Computed values

With r2SCAN, we obtain for Br6CsRu [F-43m] an atomic volume of 37.9 A^3/atom.
Calculations on Sb2TeSe2 [R3m] with HSE06+D3 yield an atomic volume of 27.8 A^3/atom. When Sb2TeSe2 (R3m) is measured, the volume is 28.79 Å³/atom (diffraction).
Calculations on CaCs4F12Ni3 [R-3m] with r2SCAN+U yield an atomic volume of 16.8 A^3/atom.
Calculations on AsCa2I [R-3m] with r2SCAN+rVV10 yield an atomic volume of 30.4 A^3/atom. In the lab, it shows a volume of 31.10 Å³/atom (diffraction).
With r2SCAN, we obtain for AlNb2Ni3 [R-3m] an atomic volume of 13.4 A^3/atom.
Calculations on AlNiPt2 [Fm-3m] with r2SCAN yield an atomic volume of 13.6 A^3/atom.
With r2SCAN+rVV10, we obtain for AgBrI8 [P1] an atomic volume of 37.9 A^3/atom.
With r2SCAN+D4, we obtain for N2S3Cl2 [P21] an atomic volume of 22.6 A^3/atom.
Calculations on BrLuS [Pmmn] with r2SCAN+rVV10 yield an atomic volume of 27.5 A^3/atom.
With r2SCAN, we obtain for Heusler compound CrRu2Si an atomic volume of 12.7 A^3/atom.
With PBE, we obtain for FeLi2NbO6 [R3] an atomic volume of 9.9 A^3/atom.
With r2SCAN+rVV10, we obtain for AcBr7Sn2 [P2_1] an atomic volume of 31.7 A^3/atom.